Q: What does rev-vdW-DF2 give for ordered GeS₀.₅Se₀.₅ (Pmn2₁, No. 31) (biaxially strained by +1.2% in the (010) plane) (remark: doubtful)?
A: The hole conductivity effective mass (directional harmonic mean) is 0.374 m₀.

Q: What does DFT (PBEsol) give for wurtzite cadmium(II) selenide?
A: The hole conductivity effective mass (directional harmonic mean) is 0.167 m₀, the polycrystalline shear modulus in the Voigt-Reuss-Hill approximation is 15.16 GPa, the Young's modulus (Voigt–Reuss–Hill average) is 41.50 GPa, the stiffness matrix element C11 is 74.10 GPa and the stiffness matrix element C12 is 45.21 GPa.
Measurements on it find a hole mass of 0.6 m_e (density-of-states), a shear modulus of 15.29 GPa (polycrystal, 295 K, from pulse-echo speeds of sound), a Young's modulus of 41 GPa (polycrystal, 298 K), a C11 of 74.1 GPa (hexagonal, single crystal, 298 K) and a C12 of 46.09 GPa (single crystal, 298 K).